DFT results

ordered Sn$_{0.5}$Ge$_{0.25}$Si$_{0.25}$ (space group P$\bar{4}$m2) by DFT-HSE06 (remark: doubtful: the step to a band edge, which was taken from another method's bands, may not hold here) => calculated band-gap energy 0.61 eV
NaLaGe$_{2}$O$_{6}$ (space group I$\bar{4}$2m) by WC => calculated band-gap energy 1.03 eV
wurtzite gallium mononitride by GW (G0W0@PBE) => calculated band-gap energy 3.12 eV; vs experiment: band gap = 3.42 eV (wurtzite, 300 K)
niobium monophosphide (space group I4$_{1}$md) by LDA (VWN) => calculated band-gap energy 0.00 eV; vs experiment: band gap = 0 eV (non-centrosymmetric tetragonal, metallic, no gap)